crystal, symmetry, system, method, result, measured
AsS3F, "Pc, No. 7", -, r²SCAN+D3(BJ), computed direct band gap 1.572 eV, -
Mo2W2S7Te, "P3m1, No. 156", -0.8% uniaxial strain along [11-20], rev-vdW-DF2, computed direct band gap 1.147 eV, -
C2Cl4N3P, "Cmcm, No. 63", "+1.5% biaxial strain in the (010) plane, other dimensions held", HISS, computed direct band gap 5.516 eV, -
SnSiO4, "P312, No. 149", -, HSE06, computed direct band gap 3.837 eV, -
C14H16Cl2N2O6, "P-1, No. 2", at 4 GPa, r²SCAN+D3(BJ), computed direct band gap 1.554 eV, -
BaIn2O4, P21/m, -, HSE06, computed direct band gap 3.800 eV, "BaIn2O4 (monoclinic, P21/c): band gap 2.8 eV (powder, diffuse reflectance)"
GaVO4, "I41/a, No. 88", -, DD-RSH-CAM, computed direct band gap 5.639 eV, -
In4Ge4Te3S, "Pm, No. 6", -, GW (G0W0 from r²SCAN), computed direct band gap 0.595 eV, -
LuBiO4, P21/c, -, PBE0, computed direct band gap 3.168 eV, -
SiCl2F3I, "Cmce, No. 64", -, DSH, computed direct band gap 5.739 eV, -
Sr3Sc2Cu2O5Se2, I4/mmm, -, N12, computed direct band gap 1.569 eV, band gap 2.9 eV
Y3ScO6, "R3, No. 146", "+1.6% uniaxial strain along [0001], other dimensions held", revM11, computed direct band gap 11.71 eV, -
tetragonal SrZrO3, "I4/mcm, No. 140", -, HSE06, computed direct band gap 5.303 eV, -
CaBeAsH, "P3m1, No. 156", -, HSEsol, computed direct band gap 2.895 eV; hole effective mass m_h* harmonically averaged over directions 0.441 m0, -
SnSi3, "P-4m2, No. 115", -, HSE06@PBE, computed direct band gap 0.989 eV, -
Li3NbO4, C2/m, -, LDA (VWN), computed direct band gap 2.412 eV, -
Al7P2As3Sb2, "R3m, No. 160", -, r2SCAN, computed direct band gap 1.037 eV, -
Ba3Bi2As4, "C2/c, No. 15", -, WC, computed direct band gap 0.589 eV, -
Nb2Re2S7Te, Pm, +0.5% uniaxial strain along [010], HSE06+D3, computed direct band gap 1.615 eV; strain energy E_s 0.262 meV/atom; uniaxial tensile stress (negative in compression) 1.027 GPa, -
C28H30O2S2, "P-1, No. 2", at 1 GPa, HSE06+D3(BJ), computed direct band gap 1.464 eV, -
Al5AgSeS7, R3m, -, HSE06, computed direct band gap 2.415 eV, -
SrTiF6, "Fm-3m, No. 225", -, PBEsol, computed direct band gap 4.962 eV, -
C4H5NO4S, "P-1, No. 2", +1.5% biaxial strain in the (001) plane, B3LYP, computed direct band gap 5.359 eV, -
C2H9N5S7, "P-1, No. 2", -, HSE06+D3(BJ), computed direct band gap 1.641 eV, -
TaO2, I41/a, +4.5% shear strain between [110] and [001], r²SCAN+SOC, computed direct band gap 0.812 eV, "TaO2 (P42/mnm): band gap 0.3 eV (film, spectroscopic ellipsometry)"
Cd3Zn2Se3Te2, "Cm, No. 8", -0.75% uniaxial strain along [100], HSE06, computed direct band gap 1.360 eV, -
C7H11NO5, "P-1, No. 2", +2% uniaxial strain along [010], RS-DDH, computed direct band gap 5.630 eV, -
tetragonal BaTiO3, P4mm, -, DD-RSH-CAM, computed direct band gap 4.869 eV, "smallest direct gap 3.05 eV (298 K, optical absorption)"
ScTlSe2, "R-3m, No. 166", -, mBJ, computed direct band gap 1.526 eV, -
C4H12Br6O4Ta2, P-1, -, rVV10, computed direct band gap 2.439 eV, -
tetragonal CaTiO3 perovskite, -, -1.5% uniaxial strain along [110], CAM-B3LYP, computed direct band gap 6.906 eV, "unstrained CaTiO3 (orthorhombic perovskite, Pnma): smallest direct gap 3.5 eV (Gamma-Gamma, approximate)"
SnCdSe2, -, sheet, PBEsol, computed direct band gap 0.630 eV, -